{"compound": "InAl2PAs2", "space_group": "I-4m2", "method": "PET-MAD-S 1.6 (machine-learned potential)", "shear modulus (Hill average) [GPa]": 36.93, "Young's modulus (Hill average) [GPa]": 93.54, "elastic constant C11 [GPa]": 123.2, "elastic constant C12 [GPa]": 27.50, "elastic constant C13 [GPa]": 50.05, "elastic constant C33 [GPa]": 99.56}
{"compound": "BaFBr", "space_group": "Pnma", "method": "r2SCAN+D3(BJ)", "lowest optical phonon at the zone centre (negative if imaginary) [cm⁻¹]": 15.46, "mean electronic relative permittivity": 2.631, "long-wavelength refractive index (mean over directions)": 1.622, "experiment": "BaFBr (P4/nmm): refractive index 1.738 (powder, at 589 nm, in the basal plane, grain immersion in white light)"}
{"compound": "MgTiIrTl", "space_group": "F-43m", "method": "DFT (PBEsol)", "remark": "without LO-TO splitting", "highest zone-center phonon frequency [cm-1]": 296}
{"compound": "CsAsH2", "space_group": "Cm", "method": "PBEsol+SOC", "calculated band gap [eV]": 1.4}
{"compound": "NbOsAs", "space_group": "F-43m", "method": "revTPSS", "formation energy [eV/atom]": -0.2}
{"compound": "Ba2SrAg", "space_group": "P4mm", "method": "HSE06 hybrid DFT", "bulk modulus [GPa]": 13}
{"compound": "ordered Cd0.25Hg0.75Se0.5S0.25Te0.25", "space_group": "Cm", "method": "HSE12", "calculated band gap [eV]": 0.5}
{"compound": "ordered Mg0.4Cd0.6Te", "space_group": "I-4m2", "system": "uniaxial [100] strain of +2.4%, laterally clamped", "method": "DFT (PBEsol)", "calculated band gap [eV]": 1.1, "experiment": "Mg0.4Cd0.6Te (alloy, F-43m): band gap 2.35 eV (film, 5 K)"}
{"compound": "rock-salt InAs", "space_group": "Fm-3m", "system": "ε_[110] = -4.5%, uniaxial", "method": "optB88-vdW", "remark": "without LO-TO splitting", "highest zone-center phonon frequency [cm-1]": 119, "experiment": "unstrained InAs (F-43m): highest zone-centre phonon 216.3 cm⁻¹ (Raman line scan)"}
{"compound": "Zn4SSe2Te", "space_group": "Pmm2", "method": "PBE0", "calculated band gap [eV]": 2.7}
{"compound": "Ti6NbAlC4", "space_group": "P-6m2", "method": "SOGGA", "density of states within about 0.4 eV of the Fermi level [states/eV per atom]": 0.458}
{"compound": "PtAu2", "space_group": "C2/m", "system": "ε_[100] = -1.2%, uniaxial", "method": "EAM (force field)", "volume [Å³/atom]": 17}
{"compound": "BeCd3S4", "space_group": "P-43m", "system": "+1% (001) biaxial strain", "method": "r2SCAN meta-GGA", "calculated smallest direct gap [eV]": 2.139}
{"compound": "Ti2SnSSe5", "space_group": "P3m1", "system": "lattice parameters set to Hf2SnSSe5 values", "method": "r2SCAN+D3(BJ)", "remark": "without LO-TO splitting", "highest zone-center phonon frequency [cm-1]": 297}
{"compound": "ordered Mg0.75Zn0.25O", "space_group": "P3m1", "system": "ε_[0001] = -2%, uniaxial", "method": "PBEsol0", "calculated band gap [eV]": 4.5}
{"compound": "NiPt2Au9", "space_group": "C2/m", "system": "+1.5% (001) biaxial strain", "method": "EAM (force field)", "remark": "without LO-TO splitting", "highest zone-center phonon frequency [cm-1]": 182}
{"compound": "SrCo2CuO4", "space_group": "P4/mmm", "method": "DFT (PBEsol)", "remark": "doubtful: the cell and its end members may not have kept one structure", "energy of mixing from SrCu3O4 and SrCo3O4 in the P4/mmm structure [meV/atom]": 24.04}
{"compound": "L12 Pt3Sn", "system": "biaxially strained by +2% in the (001) plane, cell otherwise fixed", "method": "PET-OMat-S (machine-learned potential)", "remark": "without LO-TO splitting", "highest zone-center phonon frequency [cm-1]": 149}
{"compound": "ordered GeS0.5Te1.5", "space_group": "Cm", "system": "+1.6% (001) biaxial strain", "method": "DFT-LDA", "remark": "doubtful: a label or description may not fit the structure that was computed; without LO-TO splitting", "highest zone-center phonon frequency [cm-1]": 367}
{"compound": "HfZr2Ni", "space_group": "P4/mmm", "method": "r2SCAN meta-GGA", "formation energy [eV/atom]": -0.2}
{"compound": "Bi2OTe2", "space_group": "C2/m", "method": "HSE06+D3(BJ)", "volume [Å³/atom]": 27}
{"compound": "ScIrCo4", "space_group": "F-43m", "method": "r2SCAN+rVV10", "remark": "doubtful: it includes the strain energy of another functional's geometry", "formation energy [eV/atom]": -0.3}
{"compound": "InGaBP3", "space_group": "P3m1", "system": "-1% (0001) biaxial strain", "method": "DFT (PBEsol)", "volume [Å³/atom]": 18}
{"compound": "Ba4FeCoO6", "space_group": "C2/m", "method": "DFT-LDA", "remark": "doubtful: it includes the strain energy of another functional's geometry", "formation energy [eV/atom]": -2.4}